PET-OMat-S+D3(BJ) (machine-learned potential) predicts that ordered In0.8Ga0.2P (Cm, #8) ((010) in-plane biaxial strain of +3%) has an E_strain of 18.31 meV per atom and an average in-plane stress (tensile positive) of 3.874 GPa.
DFT (LDA) gives GeSc4Te7 (P-3m1, #164) (remark: doubtful: the gap is so narrow that the bands may be inverted) a hole eff. mass (directional harmonic avg.) of 0.360 mₑ.
DFT (r2SCAN) predicts that HfNb2N3 (P-3m1, #164) (under an applied pressure of 5 GPa) has a lattice constant a of 3.123 Å, a c lattice constant of 7.684 Å, a ρ of 10.40 g cm⁻³, a mean nearest-neighbor separation of 2.203 Å, a shortest Nb–neighbor distance in the first coordination shell of 2.203 Å and a longest center-to-vertex distance in the Nb coordination polyhedron of 2.228 Å.
PBE+D3(BJ) gives BiSbSe3 (R3m) (-0.5% biaxial strain in the (0001) plane) a softest optical mode frequency at q = 0 (negative if unstable) of 48.65 1/cm.
DFT-PBEsol predicts that HfZrGe2O8 (Pmm2, #25) has a volume per atom of 10.0 A^3/atom.
AM05 gives Nb5P6 (P63/mcm, #193) an electronic density of states near the Fermi level (within about 0.4 eV) of 0.449 states/eV per atom.
DFT (r2SCAN) predicts that Ag2ZnFeF7 (Ima2, #46) has a magnetic moment of 0.00 Bohr magnetons per atom.
AM05 predicts that SnFCl (P4/nmm, #129) has a volume per atom of 19.5 A^3/atom. In the lab, SnFCl (Pnma) shows a volume of 22.59 Å³/atom (diffraction).
DFT (LDA) predicts that TiHfRu2N2 (P4mm) has a ρ of 10.53 g cm⁻³, a mean nearest-neighbor separation of 2.076 Å, a lattice constant a of 2.990 Å, a c lattice constant of 8.055 Å and an average distance from the Hf site to its first coordination shell of 2.154 Å.
DFT (LDA) predicts that PbZnNCl (P3m1, #156) has a hole eff. mass (directional harmonic avg.) of 1.135 mₑ.
LAK gives Tl2Ge2Br3I3 (Cm, #8) an electron band mass of 0.10 mₑ.
DFT-PBE predicts that spinel zinc aluminum selenide has a calculated minimum direct energy gap of 1.670 eV. In experiments on ZnAl2Se4 (I-4), the band gap is 3.52 eV (13 K, optical energy gap).